Calculated properties

[r²SCAN] manganese bismuth oxide MnBiO4 (space group I41/amd), parallel spins: largest local magnetic moment (spin contribution) = 1.794 Bohr magnetons
[SOGGA] NpO5S, 2D sheet: largest local magnetic moment (spin contribution) = 1.102 Bohr magnetons
[GGA-PBEsol] BaFeO6Sb (space group P312), alternating spin-up and spin-down (10-11) planes: largest local magnetic moment (spin contribution) = 2.244 Bohr magnetons, energy difference E − E(FM start) = -15.50 meV per Fe atom
[GGA-PBEsol] CmCl3 (space group P63/m), +1.2% shear strain between [11-20] and [1-100]: largest local magnetic moment (spin contribution) = 6.674 Bohr magnetons, strain energy = 0.209 meV/atom, τ_shear = 0.195 GPa
[HSE06+D3(BJ)] gold cobalt chloride AuCoCl3 (space group Cmc21): largest local magnetic moment (spin contribution) = 2.630 Bohr magnetons
[HSE] NiVO4 (space group Imma), +2.4% biaxial strain in the (001) plane, other dimensions held: largest local magnetic moment (spin contribution) = 0.984 Bohr magnetons
[HSE] Ca2V3O8 (space group C2/m), -1.5% biaxial strain in the (001) plane: largest local magnetic moment (spin contribution) = 0.851 Bohr magnetons, strain energy = 3.209 meV/atom, average in-plane stress (tensile positive) = -2.921 GPa
[HSE] calcium nickel manganese oxide Ca3NiMnO6 (space group R-3c), (11-20) plane strained biaxially by -1.2% (remark: not the ground state): largest local magnetic moment (spin contribution) = 2.888 Bohr magnetons, optical transition energy (median) = 9.583 eV; vs experiment: unstrained Ca3NiMnO6 (R-3c): ordered moment = 2.2 μB (for Mn, neutron powder diffraction)
[B3LYP] silver manganese indium telluride AgMnInTe3 (space group Cm), parallel spins: largest local magnetic moment (spin contribution) = 4.335 Bohr magnetons
[GGA-PBEsol] weberite-type Gd3NbO7 (space group C2221), at 5 GPa: largest local magnetic moment (spin contribution) = 6.774 Bohr magnetons
[r²SCAN] triple perovskite Ba3CoNb2O9, +4.5% [0001]/[11-20] shear strain: largest local magnetic moment (spin contribution) = 2.671 Bohr magnetons; vs experiment: unstrained Ba3CoNb2O9 (P-3m1): ordered moment = 1.02 μB (for Co, 0.244 K, neutron powder diffraction)
[TASK] cesium iridium sulfide Cs4IrS4 (space group C2/m) (remark: not the ground state): largest local magnetic moment (spin contribution) = 1.564 Bohr magnetons
[r²SCAN] Mg4Mn3S6Se (space group R3m), in the unit cell of Mg4Hg3S6Se: largest local magnetic moment (spin contribution) = 4.491 Bohr magnetons
[PBEsol+SOC] CdCo3O4 (space group R-3m): largest local magnetic moment (spin contribution) = 2.384 Bohr magnetons, magnitude of the largest atomic orbital magnetic moment = 0.188 Bohr magnetons
[GGA-PBEsol] Ba2MnPtN (space group P4/mmm), at 4 GPa (remark: doubtful: differences from other cells or methods may come from unequal k-meshes, smearings or other settings): largest local magnetic moment (spin contribution) = 2.753 Bohr magnetons
[GGA-PBEsol] PdNiF6 (space group R-3), spins up-down-up-down: largest local magnetic moment (spin contribution) = 1.515 Bohr magnetons, total energy relative to the ferromagnetically initialised calculation = 3.503 meV per Ni atom